First-principles data

Calculations on LaPbCsF6 (P3, No. 143) with DFT-r2SCAN yield a volume of 17 Å³/atom.

Calculations on InSbTe3 (R3m, No. 160) with rev-vdW-DF2 yield a density of 6.43 g/cm³ and an energy above competing phases of 11 meV/atom.

Calculations on MnRa2S3 (Pnma, No. 62) with r2SCAN+rVV10 yield a density of 5.80 g/cm³, an energy above competing phases of -8 meV/atom and a cohesive energy of 4.62 eV/atom.

Calculations on the HfLa3O (110) surface (Pm-3m, No. 221) with r2SCAN+rVV10 (remark: perhaps lowered by a distortion) yield a surface energy of 1.2 J/m2.

Calculations on Cr2ScTlO8 (C2/m, No. 12) with r2SCAN+U yield a density of 4.00 g/cm³ and an energy above competing phases of -36 meV/atom.

Calculations on Zr3Ca2O8 (C2/m, No. 12) with DFT-r2SCAN yield a net moment of 0.0 μB/atom.

Calculations on Fe4Zr4Si7 (I4/mmm, No. 139) with DFT-r2SCAN yield a volume of 14 Å³/atom. When it is measured, the volume is 14.46 Å³/atom (diffraction).

With DFT-r2SCAN, we obtain for BeY2CaO5 (Pna2_1, No. 33) a density of 5.08 g/cm³, an energy above competing phases of 27 meV/atom and a cohesive energy of 6.65 eV/atom.

Calculations on strontium nickelate (SrNiO3) (P6_3mc, No. 186) with DFT-r2SCAN yield a density of 5.39 g/cm³, an energy above competing phases of 16 meV/atom and a cohesive energy of 4.93 eV/atom.

With derived from first-order quasi-harmonic phonons in HSE06 (with r2SCAN's k-mesh correction), we obtain for TiLa2CaO6 (P2_1/c, No. 14) a mismatch between 17 × 10⁻⁶/K and the mean linear thermal expansion at 300 K by HSE06 of 7.93 10⁻⁶/K.

Calculations on dicalcium aluminate (Ca2Al2O5) (Ima2, No. 46) with DFT-r2SCAN yield a lattice thermal conductivity along a at 300 K by the Boltzmann equation in r2SCAN of 4.62 W/(m K), a lattice thermal conductivity along b at 300 K by the Boltzmann equation in r2SCAN of 5.38 W/(m K), a lattice thermal conductivity along c at 300 K by the Boltzmann equation in r2SCAN of 6.20 W/(m K), a free path beyond which half of the heat is carried at 300 K by the Boltzmann equation in r2SCAN of 32.1 nm, a mean lattice thermal conductivity with one isotope of each element at 300 K by the Boltzmann equation in r2SCAN of 5.41 W/(m K) and a share of the heat-carrying phonons' scattering that is by four-phonon collisions at 300 K by the Boltzmann equation in r2SCAN of 11.1 %.

Calculations on ZrNa2N2 (P-3m1, No. 164) with rev-vdW-DF2 yield a net moment of 0.0 μB/atom.

Calculations on CaFe2O4-type strontium indate with evGW0 yield a theoretical band gap of 4.1 eV. Measurements on it find a band gap of 3.6 eV (tunnel structure).

With r2SCAN+U, we obtain for 9R-barium manganite (R-3m, No. 166) a free path beyond which half of the heat is carried at 300 K by the Boltzmann equation in r2SCAN+U of 37.3 nm and a share of the heat-carrying phonons' scattering that is by four-phonon collisions at 300 K by the Boltzmann equation in r2SCAN+U of 5.6 %.

With r2SCAN+rVV10, we obtain for MgBaTe2 (Pnma, No. 62) (temperature: 300) a lattice thermal conductivity in its best direction at 300 K by the Boltzmann equation in r2SCAN of 1.89 W/(m K), a mean lattice thermal conductivity with one isotope of each element at 300 K by the Boltzmann equation in r2SCAN of 1.44 W/(m K), a share of the heat-carrying phonons' scattering that is by four-phonon collisions at 300 K by the Boltzmann equation in r2SCAN of 12.0 %, a free path beyond which half of the heat is carried at 300 K by the Boltzmann equation in r2SCAN of 14.0 nm, a lattice thermal conductivity along a at 300 K by the Boltzmann equation in r2SCAN of 1.12 W/(m K) and a lattice thermal conductivity along b at 300 K by the Boltzmann equation in r2SCAN of 1.89 W/(m K).

Calculations on In3Se4 (Fd-3m, No. 227) with r2SCAN+rVV10 yield a density of 5.75 g/cm³, an energy above competing phases of 58 meV/atom, a cohesive energy of 3.29 eV/atom and a states at Fermi level of 0.30 per eV per atom.